{"compound": "AuInSn2", "space_group": "P4mm", "method": "OFR2", "volume [Å³ per atom]": 23}
{"compound": "InZnY2", "space_group": "Amm2", "method": "r²SCAN", "volume [Å³ per atom]": 26}
{"compound": "PtRhCu10", "space_group": "C2/m", "method": "optB88-vdW", "density of states within about 0.4 eV of the Fermi level [states/eV per atom]": 0.419}
{"compound": "ordered GeSe0.5Te0.5", "space_group": "R-3m", "method": "r2SCAN0", "calculated band gap [eV]": 0.9}
{"compound": "CoAs", "space_group": "Pnma", "method": "r²SCAN", "density of states within about 0.4 eV of the Fermi level [states/eV per atom]": 0.549, "highest zone-centre vibration of the computed cell [cm⁻¹]": 303.7}
{"compound": "monoclinic Ag2CO3", "method": "HSEsol", "calculated band gap [eV]": 1.8, "measured": "optical gap 2.36 eV (from a Tauc plot for an indirect gap, at an unstated temperature, by diffuse reflectance, on a powder)"}
{"compound": "Bi2PbS4", "space_group": "R-3m", "method": "mBEEF", "hole mass (harmonic mean over directions) [m_e]": 0.648}
{"compound": "SnLa4P", "space_group": "P4/mmm", "method": "MS1", "formation energy [eV per atom]": -0.7}
{"compound": "VPd2", "space_group": "Immm", "system": "-0.8% uniaxial strain along [001]", "method": "GGA-PBEsol", "remark": "without LO-TO splitting", "highest zone-center phonon [cm⁻¹]": 231}
{"compound": "PtPdNb", "space_group": "Imm2", "system": "fixed NbCoPd cell", "method": "GGA-PBEsol", "remark": "doubtful: differences from other cells or methods may come from unequal k-meshes, smearings or other settings", "lowest optical phonon at the zone centre (negative if imaginary) [cm⁻¹]": 177.7}
{"compound": "CdZr", "space_group": "P4/nmm", "method": "r²SCAN", "volume [Å³ per atom]": 22}
{"compound": "IrPd", "space_group": "P-6m2", "method": "RPA@r2SCAN", "formation energy [eV per atom]": 0.2}
{"compound": "Al4Cu2NiCoPt2", "space_group": "Cm", "method": "EAM (force field)", "bulk modulus [GPa]": 111}
{"compound": "ScPd2Ga", "space_group": "P63/mmc", "method": "r2SCAN+D3(BJ)-ATM", "formation energy [eV per atom]": -0.9}
{"compound": "InTa", "space_group": "P2_13", "method": "WC", "density of states within about 0.2 eV of the Fermi level [states/eV per atom]": 0.882}
{"compound": "AgCs3Te", "space_group": "P6_3/m", "system": "uniaxial strain ∥ [0001]: -1%", "method": "LDA", "volume [Å³ per atom]": 43}